First-principles data

Task: estimate the BLYP result for rock-salt SrSe in Fm-3m.
Answer: calculated minimum direct energy gap 2.83 eV
Experimentally, it has a smallest direct gap of 4.47 eV (single crystal, optical spectra).

Q: What does revTPSS give for CuSe$_{3}$Br in Pmna, No. 53?
A: The calculated minimum direct energy gap is 1.11 eV.

Q: What does HSE06+D3 give for K4Nb6O17 in Pna21?
A: The calculated minimum direct energy gap is 4.45 eV.
When K4Nb6O17 (Pna21) is measured, the band gap is 3.4 eV (layered structure).

Task: estimate the PBE0 result for RbAuI$_{3}$ in C2/m, No. 12 (on the r2SCAN+rVV10 structure).
Answer: calculated minimum direct energy gap 1.48 eV

Q: What does HSEsol give for zincblende GaN in F$\bar{4}$3m, No. 216?
A: The calculated minimum direct energy gap is 3.12 eV.
When it is measured, the band gap is 3.23 eV (cubic, 300 K).

Task: estimate the G0W0 from r²SCAN result for perovskite SmScO$_{3}$ (on the r2SCAN structure) (remark: 4f levels left out).
Answer: calculated minimum direct energy gap 7.01 eV
In the lab, SmScO3 (Pnma) shows a band gap of 5.55 eV (film, ellipsometry).

Task: estimate the r²SCAN0 result for NaAsSe2 in Pbca.
Answer: calculated minimum direct energy gap 2.56 eV
Measurements on NaAsSe2 (gamma, monoclinic Pc) find a band gap of 1.87 eV (powder, 300 K, diffuse reflectance).

Task: estimate the r²SCAN+D4 result for Sr2Si5N8 in Pmn21.
Answer: calculated minimum direct energy gap 3.76 eV
In the lab, Sr2Si5N8 (Pmn21) shows an optical gap of 4.4 eV (approximate, reflection spectrum).

Q: What does vdW-DF-cx give for K$_{2}$WO$_{4}$ in C2/m, No. 12?
A: The calculated minimum direct energy gap is 4.92 eV.

Task: estimate the PBE0 result for Ba$_{2}$B$_{10}$O$_{17}$ in P$\bar{1}$, No. 2 (remark: it relaxed far from the starting structure).
Answer: calculated minimum direct energy gap 8.30 eV

Task: estimate the G0W0 from PBE result for alpha-FeP4 in P21/c (on the r2SCAN structure).
Answer: calculated minimum direct energy gap 1.17 eV
As measured, it has a band gap of 0.32 eV (monoclinic, 300 K, thermal gap, twice the resistivity activation energy, resistivity vs temperature).

Q: What does PBE0 give for Ca$_{12}$Al$_{14}$O$_{33}$ in I$\bar{4}$, No. 82?
A: The calculated minimum direct energy gap is 3.97 eV.
In experiments on Ca12Al14O33 (C12A7 cage structure, I-43d), the optical gap is 5.0 eV (approximate value).

Task: estimate the r²SCAN0 result for Sm2Mn3Sb4S12 in C2/m (remark: 4f levels left out).
Answer: calculated minimum direct energy gap 2.95 eV
Experimentally, it has an optical gap of 1.5 eV.

Task: estimate the PBE0 result for Rb$_{4}$Ge(P$_{2}$Se$_{6}$)$_{2}$ in Pca2$_{1}$, No. 29.
Answer: calculated minimum direct energy gap 3.20 eV

Task: estimate the r²SCANh result for InSb$_{2}$S$_{4}$Cl in C2/m, No. 12.
Answer: calculated minimum direct energy gap 2.32 eV
In experiments on it, the band gap is 1.8 eV (UV-vis diffuse reflectance).

Task: estimate the optB86b-vdW result for MgSiO$_{3}$ ilmenite.
Answer: calculated minimum direct energy gap 6.18 eV
Experimentally, MgSiO3 (enstatite, Pbca) has a band gap of 8.8 eV (300 K, normal-incidence specular reflectance).

Q: What does PBE0 give for Zn2P2S6 in C2/m?
A: The calculated minimum direct energy gap is 4.35 eV.

Task: estimate the AM05 result for R-phase BiFeO$_{3}$.
Answer: calculated minimum direct energy gap 0.87 eV

Task: estimate the HSE06+D3 result for cubic Sc$_{2}$O$_{3}$ in Ia$\bar{3}$, No. 206.
Answer: calculated minimum direct energy gap 5.75 eV
Measurements on Sc2O3 (Ia-3) find a band gap of 6.0 eV (cubic).

Q: What does B3LYP give for HoMnO3 in P63cm (remark: 4f levels left out)?
A: The calculated minimum direct energy gap is 2.90 eV.
When it is measured, the optical gap is 1.35 eV (powder, absorption edge).

Task: estimate the HISS result for Cs$_{3}$Nb$_{2}$AsSe$_{11}$ in Cc, No. 9 (on the r2SCAN+rVV10 structure).
Answer: calculated minimum direct energy gap 2.34 eV

Q: What does B3LYP give for alpha-LiIO$_{3}$?
A: The calculated minimum direct energy gap is 5.78 eV.

Q: What does HSE06 hybrid DFT give for rutile TiO2 in P42/mnm (on the r2SCAN structure)?
A: The calculated minimum direct energy gap is 3.38 eV.
Experimentally, TiO2 (P42/mnm) has a smallest direct gap of 3.2 eV (rutile).

Q: What does r²SCAN+rVV10, corrected for spin-orbit coupling give for half-Heusler HfCoSb in F-43m?
A: The calculated minimum direct energy gap is 2.02 eV.